Simulation summary

Formula, Symmetry, Case, Method, Remark, Bulk elastic modulus [GPa], observed
LaBi3O8, Cm, -, MACE-MPA-0 (machine-learned potential), -, 80, -
Al, -, -, TPSS, -, 87, "bulk modulus 75.9 GPa (single crystal, from literature single-crystal elastic constants)"
MgW2, Fd-3m, -, r²SCAN, -, 173, -
SnHfS2Se2, P3m1, -, PBE+D3(BJ), -, 35, -
marcasite-type RuSb2, Pnnm, -, GGA-PBEsol, -, 132, -
Fe2OSe, Cmmm, -, PET-OMat-S (machine-learned potential), -, 68, -
Ni, -, -, CHGNet 0.3.0 (machine-learned potential), -, 216, bulk modulus 190 GPa (fcc)
PdAl2Sn2, P-3m1, -, PET-OMat-S (machine-learned potential), -, 63, -
NiZnO2, P-4m2, -, rigid-ion Morse (force field), not the ground state; doubtful: it relaxed to a cell whose proportions differ from the given one's by over 8%, 148, -
AgCu5Al2, R-3m, -, PET-OMat-S (machine-learned potential), -, 125, -
Mg2GeTiO6, Cc, -, SevenNet-l3i5+D3(BJ) (machine-learned potential), -, 102, -
ZrSi5C6, P31m, -, GGA-PBE, -, 197, -
TaNbN2, P-6m2, -, PET-OMat-S (machine-learned potential), -, 332, -
CoIrSi2, P21, -, MACE-MPA-0 (machine-learned potential), -, 268, -
B1 AlN, -, lattice parameters set to TiN values, GGA-PBEsol, -, 161, "unstrained AlN (rocksalt, Fm-3m): bulk modulus 221 GPa"
AcN, P63mc, -, GGA-PBEsol, -, 82, -
ZnMnSSe, R3m, -, PET-OMat-S (machine-learned potential), not the ground state, 69, -
WMoO6, P4/mmm, -, GGA-PBEsol, -, 236, -
Zn5S3SeTe, R3m, -, LDA, -, 74, -
HfTaCSi, R3m, -, MACE-MPA-0 (machine-learned potential), -, 154, -
Cd3Zn2S3Se2, Cm, -, PET-MAD-S 1.6 (machine-learned potential), -, 60, -
ScTiAl2O6, P-3m1, -, PET-OMat-S (machine-learned potential), -, 195, -
CdHgS2, Cm, -, Stillinger-Weber (force field), -, 65, -
CuAu-ordered Ga2AsSb, -, lattice parameters set to Al2AsSb values, GGA-PBEsol, -, 54, -
InTe, Pnnm, -, GGA-PBEsol, -, 31, InTe (I4/mcm): bulk modulus 28.7 GPa (high-pressure diffraction)
CoPt, P63/mmc, -, EAM (force field), -, 233, -
MgTe, F-43m, -, PBE+D3(BJ), -, 38, -
LiAlS2, P3m1, -, MACE-MPA-0 (machine-learned potential), -, 43, -
sphalerite-type CdSe, -, -, GGA-PBE, -, 45, CdSe (P63mc): bulk modulus 55 GPa
Ni2InAl, P4/mmm, -, MACE-MPA-0 (machine-learned potential), -, 145, -
rock-salt ZrN, Fm-3m, -, LDA, -, 280, bulk modulus 248 GPa
HfWSi4, Amm2, -, MACE-MPA-0 (machine-learned potential), -, 141, -